Crystal	Symmetry	Functional	Result	lab value
4H-SrMnO3	-	r2SCANh	theoretical direct gap Eg^dir 3.31 eV; calculated density 5.50 g/cc	SrMnO3 (4H hexagonal perovskite, P63/mmc): band gap 2.5 eV (film, UV-Vis transmission)
CdO	Fm-3m	DFT-HSE06	theoretical direct gap Eg^dir 2.27 eV	smallest direct gap 2.26 eV (polycrystal, optical, degenerate n-type, annealed at 900 C, Burstein-shifted, photocurrent spectroscopy)
RbBaLuIrO6	F-43m	DFT-r2SCAN	theoretical direct gap Eg^dir 0.39 eV	-
Ni2O3	Fdd2	DFT-HSE06	theoretical direct gap Eg^dir 1.50 eV; calculated density 6.26 g/cc; energy relative to competing phases 274 meV/atom	Ni2O3 (phase not stated): density 4.8 g/cm³
Sr6(O2)7	P2_1/c	DFT-r2SCAN	theoretical direct gap Eg^dir 0.82 eV	-
AgCu2AsS4	I-4	DFT-HSE06	theoretical direct gap Eg^dir 0.87 eV	-
Zn2AuInO4	P-6m2	DFT-HSE06	theoretical direct gap Eg^dir 2.39 eV; theoretical electronic band gap Eg with SOC included 0.73 eV	-
ZnSi2O5	P2_1	DFT-r2SCAN	theoretical direct gap Eg^dir 4.46 eV	-
SrCrTiO6	P-1	DFT-r2SCAN	theoretical direct gap Eg^dir 2.46 eV	-
TiGeO4	P2/c	DFT-HSE06	theoretical direct gap Eg^dir 4.25 eV	-
LiGaTe2	I-42d	r2SCANh	theoretical direct gap Eg^dir 1.62 eV; theoretical electronic band gap Eg with SOC included 1.32 eV; calculated density 4.49 g/cc; energy relative to competing phases 69 meV/atom	LiGaTe2 (chalcopyrite, I-42d): band gap 2.41 eV (single crystal, 298 K)
Ti2TcO6	Pnnm	DFT-HSE06	theoretical direct gap Eg^dir 2.69 eV	-